Simulation summary

When full-Heusler VRu2Ge is calculated with B3LYP, the volume is 13.8 Å³ per atom.
We ran RPBE on Na2ZnGe2Se6 [I4/mcm] and found that its volume is 29.9 Å³ per atom. When it is measured, the volume is 25.62 Å³/atom (293 K, diffraction).